First-principles data

| Formula | Symmetry | System | Theory | Result | observed |
|---|---|---|---|---|---|
| YInS2 | R-3m | - | r2SCAN | hole effective mass (harmonic mean over directions) 0.314 m_e | - |
| chalcopyrite P$_{2}$SiZn | - | -3% [110] uniaxial strain, lateral dimensions fixed | r2SCAN | static dielectric constant ε$_{0}$ 11.1 | unstrained P2SiZn (I-42d): static permittivity = 11.52 (average over crystal directions) |